Calculated properties

compound & symmetry & case & method & volume per atom [A^3/atom] & experiment \\
\hline
Ca2Rh3Pd & R-3m, no. 166 & - & DFT-PBEsol & 17 & - \\
LaAgMgAl4 & P4/mmm, no. 123 & - & r²SCAN+rVV10 & 21 & - \\
Al6Pb5 & R-3c & - & DFT-r2SCAN & 27 & - \\
V2CuS4 & Imm2, no. 44 & under 5 GPa pressure & r²SCAN+D3(BJ)-ATM & 17 & - \\
B2NP & I-42d, no. 122 & under 1.5 GPa pressure & DFT-r2SCAN & 9 & - \\
ZrRh & Pnma & - & DFT (LDA) & 17 & volume 19.66 Å³/atom (diffraction) \\
Ti2Cr & Cmcm, no. 63 & - & DFT-r2SCAN & 15 & - \\
CaAgIn2 & R3m & - & DFT-HSE06 & 27 & - \\
BrCl (bromine monochloride) & Cmcm, no. 63 & +1% (100) biaxial strain & HSE06+D3 & 33 & - \\
Ba2CuSi & R3m & - & AM05 & 35 & - \\
Sc3CuO & Pm-3m, no. 221 & - & r²SCAN+rVV10 & 16 & - \\
SiF4 & I-43m & at 6 GPa & HSE06+D3 & 12 & SiF4 (I-43m) at ambient pressure: volume 15.83 Å³/atom (diffraction) \\